Computed values

Q: What does DFT-LDA give for zinc-blende AlSb?
A: The atomic volume is 28.8 Å³/atom.
In the lab, it shows a volume of 28.86 Å³/atom (diffraction).

Q: What does MACE-MPA-0 (machine-learned potential) give for HfSi2O6 (space group C2/c, no. 15)?
A: The formation energy from the elements is -3.20 eV atom⁻¹.

Q: What does DFT (PBEsol) give for In5Sb4As (space group R3m, no. 160) (on the lattice of Ga5Sb4As) (remark: doubtful)?
A: The near-Fermi-level density of states (DOS, window half-width ≈ 0.2 eV) is 0.023 states/eV per atom.

Task: estimate the DFT (r2SCAN) result for FeRu (space group Pm-3m, no. 221) (+2% biaxial strain in the (001) plane).
Answer: magnetic moment 0.00 μB/atom

Task: estimate the r2SCAN+D3(BJ) result for PF5 (space group P63/mmc).
Answer: me* 0.69 m_0

Task: estimate the MACE-MPA-0 (machine-learned potential) result for orthorhombic NiGe (space group Pnma).
Answer: atomic volume 13.7 Å³/atom
Experiment gives it a volume of 13.40 Å³/atom (diffraction).

Q: What does DFT (PBEsol) give for La4Zr3O12 (space group R-3, no. 148)?
A: The atomic volume is 13.5 Å³/atom.

Q: What does DFT (PBEsol) give for AlW3Mo4 (space group P2, no. 3) (+1.2% shear strain between [010] and [100])?
A: The near-Fermi-level density of states (DOS, window half-width ≈ 0.2 eV) is 0.555 states/eV per atom, the E_strain is 0.737 meV atom⁻¹ and the σ_shear is 1.291 GPa.

Task: estimate the MACE-MPA-0 (machine-learned potential) result for TaWMoRu (space group F-43m, no. 216).
Answer: atomic volume 15.9 Å³/atom

Task: estimate the GFN1-xTB (tight binding) result for SnSi3Ge4 (space group Amm2, no. 38) (+2.4% biaxial strain in the (001) plane).
Answer: E_strain 8.212 meV atom⁻¹ and mean in-plane stress σ∥ (positive = tensile) 2.213 GPa

Task: estimate the DFT (PBE) result for GeSiO4 (space group F-43m, no. 216).
Answer: me* 0.48 m_0

Q: What does DFT (r2SCAN) give for TiAl (space group P-6m2, no. 187) (+0.8% biaxial strain in the (11-20) plane) (remark: without LO-TO splitting)?
A: The highest-frequency Γ mode without LO–TO splitting is 344 cm⁻¹.

Task: estimate the DFT (r2SCAN) result for WMo3Se8 (space group Pmm2, no. 25) (remark: doubtful: the result may have an error that comes from the set-up or the analysis).
Answer: me* 0.88 m_0

Q: What does PBE0@PBE give for Mg3CTe (space group Pm-3m, no. 221) (+1.6% biaxial strain in the (001) plane)?
A: The calculated electronic band gap is 1.97 eV.

Task: estimate the DFT (PBE) result for a 2D slab of CuI (+1.5% uniaxial strain in its plane, at right angles to a shortest lattice vector).
Answer: mean nearest-neighbour (NN) spacing 2.674 Å, thickness excluding van der Waals radii 3.392 Å, d_min(I–first shell) 2.674 Å, maximum first-shell I–neighbour separation r_max 2.688 Å and in-plane transverse strain 0.109 %

Q: What does EDIP (force field) give for 4H-SiC (-2.4% biaxial strain in the (0001) plane)?
A: The E_strain is 19.71 meV atom⁻¹ and the mean in-plane stress σ∥ (positive = tensile) is -13.07 GPa.

Task: estimate the PBE0 result for Cu4ICl3 (space group P-43m, no. 215) (remark: doubtful: the pseudopotential, basis or grid may have caused an error).
Answer: calculated electronic band gap 2.21 eV

Q: What does GFN1-xTB (tight binding) give for GeSi5N8 (space group R-3m, no. 166) (+0.75% biaxial strain in the (0001) plane)?
A: The atomic volume is 9.3 Å³/atom.

Task: estimate the DFT (PBEsol) result for K6S2HCl (space group C2).
Answer: D_calc 1.497 g/cc, mean nearest-neighbour (NN) spacing 2.838 Å, cell length a 8.672 Å, unit cell dimension b 7.563 Å, c-axis lattice parameter 11.51 Å and conventional unit cell angle β 99.79 °

Task: estimate the MACE-MPA-0 (machine-learned potential) result for HgB2TiO6 (space group R-3, no. 148).
Answer: atomic volume 10.9 Å³/atom

Q: What does DFT (PBEsol) give for Pb2AlNbO6 (space group P4/mmm, no. 123) (+2% biaxial strain in the (001) plane)?
A: The calculated electronic band gap is 0.66 eV.

Task: estimate the DFT (PBE) result for hexagonal close-packed Li (+2% uniaxial strain along [11-20]) (remark: without LO-TO splitting).
Answer: highest-frequency Γ mode without LO–TO splitting 303 cm⁻¹

Q: What does hybrid DFT (HSE06) give for a 2D slab of GeSc2S2Te2 (+2% biaxial strain in its plane) (remark: doubtful)?
A: The electron work function is 5.01 eV.

Task: estimate the MACE-MPA-0+D3(BJ) (machine-learned potential) result for baddeleyite-type HfO2.
Answer: formation energy from the elements -3.80 eV atom⁻¹
In the lab, it shows a formation enthalpy of -1144.7 kJ/mol (monoclinic, 298 K).

Q: What does DFT-LDA give for Nb2Cr2CN (space group P4mm, no. 99) (-1.5% biaxial strain in the (001) plane)?
A: The near-Fermi-level density of states (DOS, window half-width ≈ 0.2 eV) is 0.369 states/eV per atom, the E_strain is 11.49 meV atom⁻¹ and the mean in-plane stress σ∥ (positive = tensile) is -11.75 GPa.

Q: What does MACE-MPA-0 (machine-learned potential) give for Hf4Ti4Si5 (space group Cmmm, no. 65) (+3% biaxial strain in the (001) plane, other dimensions held) (remark: doubtful: it relaxed to a cell whose proportions differ from the given one's by over 8%)?
A: The E_strain is 21.83 meV atom⁻¹ and the mean in-plane stress σ∥ (positive = tensile) is 5.991 GPa.

Q: What does DFT (r2SCAN) give for RbMnH3 (space group Pm-3m, no. 221)?
A: The magnetic moment is 0.00 μB/atom.

Q: What does HSE06@PBE give for CsRbIn2BrCl5 (space group Imm2)?
A: The calculated lowest direct bandgap is 2.405 eV.

Task: estimate the DFT (r2SCAN) result for ScRuGe2 (space group Fm-3m, no. 225).
Answer: near-Fermi-level density of states (DOS, window half-width ≈ 0.2 eV) 0.498 states/eV per atom and Fermi velocity averaged over the Fermi surface 4.628 10⁵ m/s

Q: What does DFT (PBEsol) give for Cu2CdSnO4 (space group P-3m1, no. 164) (+3.6% biaxial strain in the (0001) plane, other dimensions held)?
A: The spin polarization around the Fermi energy is -41.02 %, the largest local spin magnetic moment μ_spin is 0.186 Bohr magnetons and the mean in-plane stress σ∥ (positive = tensile) is 5.800 GPa.

Task: estimate the DFT (PBEsol) result for SrTiO3 (space group R3m, no. 160) (on the lattice of BaTiO3).
Answer: frequency of the lowest Γ-point optical mode (negative values denote imaginary frequencies) 97.05 cm⁻¹, average high-frequency dielectric constant 5.642, n∞ (orientational average) 2.375 and birefringence n∥ − n⊥ relative to the optic axis -0.111
Experiment gives unstrained SrTiO3 (Pm-3m) an electronic permittivity of 6.1 (refractive index squared) and a refractive index of 2.41 (visible light). Experiment gives unstrained SrTiO3 (phase not stated) a size of the birefringence of 0.0024 (single crystal, fully 18O-substituted, approximate low-temperature maximum, under 1.40 kV/cm along [110], rotating analyzer).

Q: What does PBE+U give for Rb3GdF6 (space group Fm-3m, no. 225)?
A: The magnetic moment is 0.70 μB/atom.